Calculated properties

The (10-10) surface of β-Nb2N in P-31m (18.2 Å film) was studied in DFT-PBEsol, where its surface formation energy equals 3.02 J m-2.
tetragonal MnFeGe4 in I422 was studied in PET-OMat-S (machine-learned potential), where its E_form equals -0.06 eV/atom.
Within PET-OMat-S (machine-learned potential), TaW in Cmme is found to have an E_form of -0.05 eV/atom.
Within WC, trigonal Ti2NbCN2 in P3m1 is found to have a density of states within about 0.4 eV of the Fermi energy of 0.397 states/eV per atom.
Within DFT (LDA), the orthorhombic LiSrSb(010) surface in Pnma (4.7 Å film) is found to have a nearest-neighbor distance averaged over all atoms of 2.861 Å, an extent of the slab's atomic coordinates along the surface normal of 2.939 Å and a separation of the closest pair of atoms of 2.803 Å.
Within DFT-PBEsol, the cubic Rh(311) surface in Fm-3m (12.5 Å film) is found to have a nearest-neighbor distance averaged over all atoms of 2.623 Å, an extent of the slab's atomic coordinates along the surface normal of 11.15 Å and a separation of the closest pair of atoms of 2.589 Å.
the NaCl-type ScS(110) surface (10.9 Å film) was studied in DFT-PBE, where its calculated electronic band gap equals 0.00 eV. Experimentally, bulk ScS (Fm-3m) has a band gap of 0 eV (metallic, no gap).
cubic ordered CaTe0.75Se0.25 in Pm-3m was studied in HSE06@PBE, where its calculated electronic band gap equals 2.47 eV.
Within DFT-PBE, the (010) surface of TaWO4 in Cmmm (7.1 Å film) is found to have a density of states within about 0.2 eV of the Fermi energy of 0.451 states/eV per atom.
The (110) surface of VNbO4 in I41md (9.4 Å film) was studied in DFT-PBEsol, where its surface formation energy equals 1.02 J m-2.
Within DFT-r2SCAN, trigonal CoNi2Al3 in P-3m1 is found to have a density of states within about 0.2 eV of the Fermi energy of 0.640 states/eV per atom.
Within DFT-r2SCAN, a neutral missing tungsten atom in tetragonal WCrO4 in P-421m (24-atom cell) (remark: doubtful: the average over energy may be far from the value at the Fermi level itself, and can even change the other way) is found to have a density of states within about 0.4 eV of the Fermi energy of 0.097 states/eV per atom and a degree of spin polarisation around E_F of -82.31 %.
hexagonal Pr2Co2I in P63/mmc was studied in PET-OMat-S (machine-learned potential), where its E_form equals -0.61 eV/atom.
Within DFT-r2SCAN, monoclinic ordered Sn0.25Si0.75 in C2/m is found to have a closest contact distance among atoms other than hydrogen of 2.349 Å.
the β-Sn3N4(0001) surface (3.4 Å film) was studied in DFT-PBEsol, where its EA equals 4.91 eV.
the rhombohedral ordered AlAs0.5Sb0.5(11-20) surface in R3m (12.6 Å film) was studied in DFT-PBEsol, where its EA equals 4.35 eV.
Within DFT-PBEsol, the pyrite IrO2(110) surface (6.9 Å film) is found to have a nearest-neighbor distance averaged over all atoms of 1.929 Å, an extent of the slab's atomic coordinates along the surface normal of 6.457 Å and a separation of the closest pair of atoms of 1.885 Å.
Within DFT-PBE, the (0001) surface of α-quartz GeO2 in P3221 (9.5 Å film) (remark: doubtful: it includes the strain energy of another functional's geometry) is found to have a surface formation energy of 0.72 J m-2.
trigonal Ba3Zn3AsPTeO14 in P3 was studied in PBEsol+D3(BJ) (remark: doubtful: it includes the strain energy of another functional's geometry), where its E_form equals -2.10 eV/atom.
Within DFT (LDA), the γ-TiCu(100) surface (7.8 Å film) is found to have a density of states within about 0.2 eV of the Fermi energy of 0.926 states/eV per atom.
the monoclinic Fe2PtNi(010) surface in C2/m (4.0 Å film) was studied in DFT-PBE, where its nearest-neighbor distance averaged over all atoms equals 2.446 Å, its extent of the slab's atomic coordinates along the surface normal equals 2.748 Å and its separation of the closest pair of atoms equals 2.321 Å.
the orthorhombic ordered W0.25Mo0.75(010) surface in Immm (4.4 Å film) was studied in DFT (LDA), where its density of states within about 0.2 eV of the Fermi energy equals 1.085 states/eV per atom.
Tantalum substituting for molybdenum (site 4 of 4) in trigonal TiMo2SiC4 in P3m1 (8.33% Ta) was studied in DFT-r2SCAN, where its lattice parameter a equals 3.200 Å, its cell length c equals 22.19 Å, its average bond length at the dopant site (4 nearest neighbors) equals 2.054 Å and its relative change in mean atomic volume equals 0.425 %.
the orthorhombic PtGe(010) surface (9.2 Å film) was studied in DFT-PBEsol, where its density of states within about 0.2 eV of the Fermi energy equals 0.452 states/eV per atom.
Within DFT-r2SCAN, the (110) facet of stishovite (SiO2) (5.9 Å film) is found to have an ionization energy of 8.51 eV. In experiments on SiO2 (amorphous), the ionisation energy is 9.4 eV.
monoclinic Ti2AlSi2Ge in C2 was studied in DFT-PBEsol, where its density of states within about 0.4 eV of the Fermi energy equals 0.550 states/eV per atom and its mixing enthalpy with respect to Fdd2 TiSiGe and Fdd2 TiAlSi equals -8.234 meV/atom.
Neutral antisite tin on the titanium sublattice in monoclinic TiSnSe2Te2 in Pm (24-atom cell, from the pure elements) was studied in PET-OMat-S (machine-learned potential) (remark: doubtful: it includes the strain energy of another functional's geometry), where its ΔE_f equals 2.26 eV.
the tetragonal ordered Ta0.5Nb0.5C(110) surface in P4/mmm (4.5 Å film) was studied in DFT-PBEsol, where its vacuum work function equals 3.44 eV.
Within DFT-PBEsol, orthorhombic CrMoB4 in Immm is found to have a calculated electronic band gap of 0.00 eV.
Within DFT-PBE, gallium substituting for nickel in rhombohedral NiO in R-3m (1 in 14) is found to have a substitution energy E_sub of -1.29 eV.
Within PET-OMat-S (machine-learned potential), monoclinic YSc4N5 in C2/m is found to have a G_H of 139.1 GPa and a modulus of elasticity (Hill average) of 332.4 GPa.
Within DFT-PBEsol, the rutile-type PdF2(100) surface in P42/mnm (4.8 Å film) is found to have a vacuum work function of 6.53 eV.